Computed values

Task: estimate the PBE+D3(BJ) result for Se substituting for Cl (site 6 of 6) in Ir2Cl3Br3 [Pm] (1 in 12).
Answer: lattice constant a 6.194 Å, lattice constant b 6.345 Å, lattice constant c 10.73 Å, mean distance from the doped site to its 2 nearest neighbours 2.385 Å and change in volume per atom -0.006 %

Q: What does r²SCAN give for the (110) facet of RuIrSi2 [P4/mmm, No. 123] (14.8 Å film)?
A: The surface energy is 0.57 J/m2.

Task: estimate the r²SCAN result for rock-salt YP [Fm-3m].
Answer: lattice constant a 5.683 Å
Measurements on it find a = 5.661 Å (NaCl type).

Q: What does PBEsol give for the (10-10) surface of AgRhO2 [P63/mmc] (13.2 Å film) (remark: doubtful: the gap is so narrow that the bands may be crossed or inverted)?
A: The calculated band gap is 0.09 eV.
As measured, AgRhO2 (R-3m) has an optical gap of 1.7 eV (the onset of absorption, at an unstated temperature, by diffuse reflectance, on a powder in KBr).

Task: estimate the SevenNet-0+D3(BJ) (machine-learned potential) result for a phosphorus-on-selenium substitution in HfSSe [P3m1, No. 156] (1 in 9).
Answer: substitution energy 1.55 eV

Q: What does r²SCAN give for HfPtBi [I4mm]?
A: The density of states within about 0.4 eV of the Fermi level is 0.445 states/eV per atom.

Q: What does PBE give for the (100) facet of Co2NiSi6 [I4/mmm, No. 139] (7.5 Å film)?
A: The work function is 5.09 eV.

Q: What does PBE give for the (11-20) facet of InAlAsSb [R3m, No. 160] (6.5 Å film)?
A: The mean distance to the nearest neighbour is 2.597 Å, the distance between the film's outermost nuclei is 5.245 Å and the shortest distance between two atoms is 2.486 Å.

Task: estimate the r²SCAN+D4 result for a neutral nitrogen vacancy in Al3NO3 [R-3m, No. 166] (56-atom cell, from the pure elements) (remark: doubtful: it includes the strain energy of another functional's geometry).
Answer: defect formation energy 6.85 eV

Task: estimate the MS2 result for the (100) facet of HfSnO4 [Cmmm, No. 65] (6.8 Å film).
Answer: electron affinity 5.76 eV

Q: What does PBEsol give for GaAlAsP [Cm, No. 8]?
A: The highest zone-centre vibration of the computed cell is 428.5 cm⁻¹ and the energy of mixing from GaAlAs2 and GaAlP2 in the Cm structure is 1.918 meV/atom.

Q: What does PET-OMAD-S (machine-learned potential) give for substitutional gold in Pt (1 in 27)?
A: The substitution energy is 0.30 eV.

Q: What does rev-vdW-DF2 give for a 2D sheet of GeGaSbTe4 [R3m, No. 160] (2 layers)?
A: The calculated band gap is 0.00 eV.

Task: estimate the HSE06@PBE result for the (11-20) facet of NaBiS2 [R-3m, No. 166] (6.0 Å film).
Answer: electron affinity 3.83 eV

Task: estimate the PBEsol result for a cobalt-on-nickel substitution (site 1 of 2) in Ni2GeSi [P2_1/m, No. 11] (25% Co).
Answer: lattice constant a 5.250 Å, lattice constant b 3.275 Å, lattice constant c 5.742 Å, mean distance from the doped site to its 10 nearest neighbours 2.501 Å and change in volume per atom -0.998 %

Task: estimate the PBEsol result for MnFeNi [P3m1, No. 156].
Answer: density of states within about 0.4 eV of the Fermi level 1.402 states/eV per atom, shear modulus (Hill average) 143.1 GPa, Young's modulus (Hill average) 366.8 GPa, elastic constant C11 525.1 GPa, elastic constant C12 196.3 GPa and elastic constant C13 130.0 GPa
In the lab, MnFeNi (alloy, Fm-3m) shows a shear modulus of 76.1 GPa (293 K).

Task: estimate the PBEsol result for the (11-20) facet of HfSi [P6_3/mmc, No. 194] (5.6 Å film).
Answer: work function 4.22 eV

Task: estimate the optB88-vdW result for a chlorine-on-tellurium substitution (site 1 of 3) in Pt4Se5Te3 [P3m1, No. 156] (1 in 9).
Answer: density of states within about 0.4 eV of the Fermi level 0.336 states/eV per atom

Q: What does LDA give for the (100) facet of InGa2Sb3 [I-4m2, No. 119] (4.4 Å film) (remark: doubtful: it includes the strain energy of another functional's geometry)?
A: The surface energy is 0.53 J/m2.

Q: What does PBEsol give for the (010) surface of monoclinic Ga2S3 [Cc] (13.1 Å film)?
A: The calculated band gap is 1.72 eV.
Experiment gives bulk Ga2S3 (Cc) a band gap of 3.2 eV.

Task: estimate the vdW-DF-C09 result for the (100) facet of In2O3 [Pbcn, No. 60] (11.9 Å film) (remark: doubtful: it includes the strain energy of another functional's geometry).
Answer: surface energy 1.46 J/m2

Task: estimate the PBE result for a niobium-on-molybdenum substitution in MoAl5 [R-3c, No. 167] (1 in 8).
Answer: substitution energy -0.19 eV

Task: estimate the rVV10 result for the (0001) surface of hexagonal WSi2 [P6422] (11.1 Å film).
Answer: calculated band gap 0.00 eV
In the lab, WSi2 (hexagonal, P6222) shows a band gap of 0.4 eV (film, thermal gap from intrinsic region above 800 K, metastable phase, sheet resistivity vs temperature).

Task: estimate the PET-OMat-S+D3(BJ) (machine-learned potential) result for Cd6Te5Se [P31m, No. 157] (remark: without LO-TO splitting).
Answer: top optical phonon 178 cm-1

Task: estimate the PBE result for a neutral hydrogen interstitial defect in HfZr2TiO8 [I-42m, No. 121] (24-atom cell).
Answer: largest shift of a host atom 0.348 Å

Task: estimate the PBE result for a phosphorus-on-germanium substitution in Si3CGe2 [Imm2, No. 44] (25% P).
Answer: density of states within about 0.4 eV of the Fermi level 0.149 states/eV per atom

Task: estimate the HSE06@PBE result for the (001) surface of YNbO4 [P2/c] (10.6 Å film).
Answer: calculated band gap 5.48 eV
In the lab, bulk YNbO4 (C2/c) shows a band gap of 4.4 eV (transmittance).

Q: What does PBEsol give for the (110) surface of MnCoPdNi [Pmm2] (6.3 Å film)?
A: The net moment is 1.63 μB/atom.

Task: estimate the SevenNet-l3i5 (machine-learned potential) result for the (100) facet of IrCo2Pt [I-4m2, No. 119] (7.3 Å film).
Answer: surface energy 2.62 J/m2

Task: estimate the vdW-DF result for HfZr3N4 [P-6m2, No. 187].
Answer: density of states within about 0.2 eV of the Fermi level 0.285 states/eV per atom

Q: What does PBEsol give for a lead-on-hafnium substitution in Hf2Zr2C3N [R-3m, No. 166] (1 in 8)?
A: The density of states within about 0.4 eV of the Fermi level is 0.205 states/eV per atom.

Task: estimate the PBEsol result for the (110) facet of D03 Fe3Ga (6.0 Å film).
Answer: net moment 1.74 μB/atom